DFT results

Calculations on SnSi3Ge4 (P3m1, #156) with GGA-PBEsol yield a mean atomic volume of 23 Å3/atom. Calculations on Heusler TaCo2Ga (-3.6% equibiaxial strain in (001)) with r²SCAN yield a mean atomic volume of 13 Å3/atom. As measured, unstrained TaCo2Ga (Fm-3m) has a volume of 12.99 Å³/atom (diffraction). With r²SCAN-L, we obtain for B3Sb2P (Cmc21, #36) a mean atomic volume of 16 Å3/atom. With r²SCAN+D4, we obtain for KS8 (I4/mmm) a mean atomic volume of 29 Å3/atom. Calculations on TiPd7 (Fm-3m, #225) (+1.5% equibiaxial strain in (001)) with r²SCAN yield a mean atomic volume of 15 Å3/atom. With rVV10, we obtain for Au4S4I3Br (P1, #1) (remark: doubtful: it relaxed to a cell whose proportions differ from the given one's by over 8%) a mean atomic volume of 28 Å3/atom. Calculations on chalcopyrite silver aluminum selenide (ε_[001] = -1%, uniaxial) with PET-OMat-S (machine-learned potential) yield a mean atomic volume of 25 Å3/atom. Experimentally, unstrained AgAlSe2 (I-42d) has a volume of 23.83 Å³/atom (diffraction). With LDA, we obtain for HfTi2S4Se2 (P-3m1, #164) a mean atomic volume of 19 Å3/atom. With HSE06, we obtain for Sr6Te4SSe (C2/m) a mean atomic volume of 35 Å3/atom. Calculations on LaY2Cu3O6 (C2/m, #12) with HSE06 yield a mean atomic volume of 16 Å3/atom. Calculations on CsKWO2F4 (Cm, #8) (+1.5% equibiaxial strain in (001)) with PET-OMat-S (machine-learned potential) (remark: doubtful: it relaxed to a cell whose proportions differ from the given one's by over 8%) yield a mean atomic volume of 21 Å3/atom. Calculations on AcGaF6 (R-3m) (at 16 GPa) with r²SCAN+SOC yield a mean atomic volume of 11 Å3/atom. With PBEsol+D3, we obtain for HgZn3Se2Te2 (R3m, #160) (ε_[1-100] = +1%, uniaxial) a mean atomic volume of 27 Å3/atom. Calculations on MgZn3Se3Te (R3m, #160) with HSE06 yield a mean atomic volume of 25 Å3/atom. Calculations on Hg4SSe2Te (Pmm2, #25) with Stillinger-Weber (force field) yield a mean atomic volume of 29 Å3/atom. Calculations on Y4PAsBi2 (P2/m, #10) with r²SCAN yield a mean atomic volume of 27 Å3/atom. With PET-OMat-S (machine-learned potential), we obtain for Al2BP2As (I-4m2, #119) (ε_[100] = +2%, uniaxial) a mean atomic volume of 19 Å3/atom. Calculations on TiAuAg2 (I4/mmm, #139) with GGA-PBEsol yield a mean atomic volume of 16 Å3/atom. With r²SCAN, we obtain for AlSe (aluminum monoselenide) (Immm, #71) a mean atomic volume of 20 Å3/atom. Calculations on Ga3AlP4 (Pm, #6) with r²SCAN yield a mean atomic volume of 20 Å3/atom. Calculations on Na2CdSnBr6 (R3, #146) with AM05 yield a mean atomic volume of 31 Å3/atom. With BEEF-vdW, we obtain for Ti2Au3 (P4/nmm, #129) a mean atomic volume of 18 Å3/atom. With rVV10, we obtain for S (sulfur) (Cmme, #67) (1.5 GPa) a mean atomic volume of 23 Å3/atom. Experiment gives S (Fddd) at ambient pressure a volume of 25.32 Å³/atom (diffraction). With HSE06, we obtain for NiZnGa (P42/mmc, #131) a mean atomic volume of 15 Å3/atom. Calculations on CoNiCu (P4mm) with BEEF-vdW yield a mean atomic volume of 11 Å3/atom. Calculations on MoPt2 (Immm) (-1% uniaxial strain along [100]) with MEAM (force field) yield a mean atomic volume of 15 Å3/atom. As measured, unstrained MoPt2 (Immm) has a volume of 15.06 Å³/atom (diffraction). Calculations on SnSi7 (P3m1, #156) with GFN1-xTB (tight binding) yield a mean atomic volume of 23 Å3/atom. Calculations on Sc4TiVNi6 (C2/m, #12) (10 GPa) with r²SCAN+rVV10 yield a mean atomic volume of 14 Å3/atom. Calculations on ZrCu3S4 (I-42m, #121) with HSE06 yield a mean atomic volume of 20 Å3/atom. With HSE06, we obtain for NaCl2 (C2/m, #12) (remark: doubtful: it relaxed to a cell whose proportions differ from the given one's by over 8%) a mean atomic volume of 27 Å3/atom. With GGA-PBEsol, we obtain for LaTeO3F (P-1) (-0.5% uniaxial strain along [100]) a mean atomic volume of 19 Å3/atom. Calculations on Li2InBS4 (I-4, #82) with GGA-PBEsol yield a mean atomic volume of 18 Å3/atom.